crystal	symmetry	case	theory	remark	result	expt.
tetragonal NiCu₄	No. 87	ε_biax = -1.2% in the (001) plane	HSE06	without LO-TO splitting	highest Γ-point phonon frequency 236 cm^-1	-
Cu2Ag3	C2/m	-	HSE06	doubtful: it relaxed to a cell whose proportions differ from the given one's by over 8%	average DOS within approximately ±0.2 eV of the Fermi level 0.226 states/eV per atom	-
hexagonal RuB	No. 187	ε_biax = -2% in the (101̄0) plane	SG4	-	softest optical mode frequency at q = 0 (negative if unstable) 589.5 cm^-1	-
rhombohedral AgLi₄NBr₂	No. 166	cell parameters taken from NaLi₄NBr₂	PBEsol	-	softest optical mode frequency at q = 0 (negative if unstable) 48.38 cm^-1	-
tetragonal HfO₂	No. 137	P = 7.5 GPa	vdW-DF3-opt1	-	volume per atom 11 Å^3/atom	HfO2 (P21/c) at ambient pressure: volume = 11.53 Å³/atom (diffraction)
ScGaAl2N4	Cmmm	+2.4% uniaxial strain along [100], other dimensions held	rSCAN	-	calculated band gap 2.4 eV	-
GdOBr	P4/nmm	-	HSE06	-	calculated band gap 3.0 eV	-
hexagonal BeO	No. 176	-	r²SCAN	-	formation enthalpy -2.9 eV per atom	BeO (P63mc): formation enthalpy = -609.4 kJ/mol (298 K, Kubaschewski thermochemical tables)